{"formula": "GaInSrZn2", "sg": "Imm2", "xc": "MACE-MPA-0 (machine-learned potential)", "remark": "without LO-TO splitting", "highest zone-center phonon [cm-1]": 182}
{"formula": "InMg3Rh3", "sg": "R-3m", "xc": "HSE06", "density of states within about 0.4 eV of the Fermi level [states/eV per atom]": 0.219}
{"formula": "CGaHf2", "sg": "R-3m", "xc": "rev-vdW-DF2", "density of states within about 0.2 eV of the Fermi level [states/eV per atom]": 0.276, "mean Fermi velocity [10⁵ m/s]": 6.466}
{"formula": "Sr3AsSb", "sg": "Pmmn", "case": "(100) surface, 4.7 Å film", "xc": "HSE06", "mean distance to the nearest neighbour [Å]": 3.100, "distance between the film's outermost nuclei [Å]": 3.758, "shortest distance between two atoms [Å]": 2.997}
{"formula": "PtTe", "sg": "P42/mmc", "xc": "optB88-vdW", "remark": "doubtful: it includes the strain energy of another functional's geometry", "formation energy [eV/atom]": -0.02}
{"formula": "Al11Re4", "sg": "P-1", "case": "neutral V_Al defect (site 4 of 6), 30-atom cell", "xc": "r²SCAN", "mean outward shift of the defect site's first shell of neighbours [Å]": -0.066, "largest shift of a host atom [Å]": 0.440}
{"formula": "MoSe8VW2", "sg": "Pmm2", "case": "neutral v_Se defect (site 4 of 4), 24-atom cell", "xc": "r2SCAN+rVV10", "spin polarisation near the Fermi level [%]": 16.22, "net spin moment of the cell [μB]": 1.966, "largest spin moment on one atom [μB]": 1.135}
{"formula": "Ge2Ni7PdSi6", "sg": "Pm", "case": "neutral V_Ni defect (next to 4 Ni and 6 Si), 32-atom cell, from the pure elements", "xc": "HSE06", "remark": "doubtful: it includes the strain energy of another functional's geometry", "formation energy [eV]": 2.47}
{"formula": "MgPt9Al2", "sg": "P4/mmm", "case": "Cd substituting for Al, 1 in 8", "xc": "HSE06", "density of states within about 0.4 eV of the Fermi level [states/eV per atom]": 0.527}
{"formula": "GeBi2Sb2Te7", "sg": "P-3m1", "xc": "rev-vdW-DF2", "lattice constant a [Å]": 4.350, "lattice constant c [Å]": 23.67}
{"formula": "ε-Ti2N", "sg": "P42/mnm", "case": "Nb substituting for Ti, 1 in 16", "xc": "rev-vdW-DF2", "density of states within about 0.4 eV of the Fermi level [states/eV per atom]": 0.516}
{"formula": "NbS3-I", "sg": "P-1", "xc": "LDA", "computed widest gap near the Fermi level [eV]": 0.220, "computed gap between filled and empty levels [eV]": 0.220, "expt.": "band gap = 1.0 eV (photoconduction edge)"}
{"formula": "In2GaAl3Sb6", "sg": "P1", "xc": "HSE06", "computed widest gap near the Fermi level [eV]": 1.217, "computed gap between filled and empty levels [eV]": 1.217}
{"formula": "Ag7Cu3", "sg": "P4/mmm", "case": "(110) surface, 8.1 Å film", "xc": "PBEsol", "density of states within about 0.2 eV of the Fermi level [states/eV per atom]": 0.264}
{"formula": "double perovskite La2MgO6Zr", "case": "(010) surface, 8.6 Å film", "xc": "PBEsol", "ionization potential [eV]": 5.62}
{"formula": "Au3Pd4Ti4", "sg": "I4/mmm", "xc": "GAM", "remark": "doubtful: it includes the strain energy of another functional's geometry", "formation energy [eV/atom]": -0.31}
{"formula": "BaCaGe", "sg": "Pnma", "case": "(100) surface, 4.2 Å film", "xc": "WC", "ionization potential [eV]": 1.27}
{"formula": "InN4PZn2", "sg": "Pmn21", "case": "Fe_Zn defect, 1 in 8", "xc": "GAM", "net spin moment of the cell [μB]": 4.031, "largest spin moment on one atom [μB]": 3.433}
{"formula": "Hf2NbSi8Ti", "sg": "Pm", "case": "Sc_Hf defect (site 1 of 2), 1 in 4", "xc": "r²SCAN", "substitution energy [eV]": -0.20}
{"formula": "CoIr5Rh4", "sg": "P4/mmm", "xc": "PBEsol", "volume [Å³/atom]": 13.5}
{"formula": "Ca3GaIn", "sg": "Cmcm", "case": "(001) surface, 5.3 Å film", "xc": "HSE06", "work function [eV]": 3.05}
{"formula": "Ba3NiO9Sb2", "sg": "P-3m1", "case": "neutral Cu_i defect, 30-atom cell, from the pure elements", "xc": "HSE06", "remark": "doubtful: it includes the strain energy of another functional's geometry", "formation energy [eV]": 3.66}
{"formula": "CuGe2Sr", "sg": "P21/m", "xc": "PBEsol", "density of states within about 0.4 eV of the Fermi level [states/eV per atom]": 0.348}
{"formula": "Mo6Ti", "sg": "Fmmm", "xc": "HSEsol", "density of states within about 0.2 eV of the Fermi level [states/eV per atom]": 0.560}
{"formula": "YPd2Au8", "case": "(100) film, about 7 Å thick (on the ordered crystal's own axes), with Cu for the outermost Au", "xc": "PBEsol", "work function [eV]": 4.75}
{"formula": "TiV5", "case": "(110)-oriented film, about 14 Å thick ({211} on the underlying cubic axes), with Cr for the outermost V", "xc": "HSE06", "computed band gap [eV]": 0.00}
{"formula": "vanadium diboride (VB2)", "sg": "P-3m1", "xc": "HISS+SOC", "density of states within about 0.4 eV of the Fermi level [states/eV per atom]": 0.269}
{"formula": "Ag4LaMg8", "sg": "I4/mmm", "xc": "r²SCAN", "lattice constant a [Å]": 9.907, "lattice constant c [Å]": 5.606}
{"formula": "PtSSe2Y4", "sg": "P2/m", "case": "Lu_Y defect (next to 1 Pt, 2 S and 3 Se), 1 in 16", "xc": "r²SCAN", "lattice constant a [Å]": 7.080, "lattice constant b [Å]": 3.978, "lattice constant c [Å]": 7.122, "mean distance from the doped site to its 6 nearest neighbours [Å]": 2.836, "change in volume per atom [%]": -0.376}
{"formula": "CaCuSn", "sg": "P4/nmm", "case": "Co_Cu defect, 1 in 8", "xc": "PBEsol+DMFT", "largest lasting moment of a d shell in the paramagnet [μB]": 0.997, "largest instantaneous moment of a d shell [μB]": 1.595}
{"formula": "C2TaTi3", "sg": "R-3m", "xc": "PBEsol", "density of states within about 0.4 eV of the Fermi level [states/eV per atom]": 0.660}
{"formula": "Zr3Fe", "sg": "P4/mmm", "case": "(110) surface, 6.8 Å film", "xc": "HSE06", "remark": "doubtful", "largest spin moment on one atom [μB]": 2.692}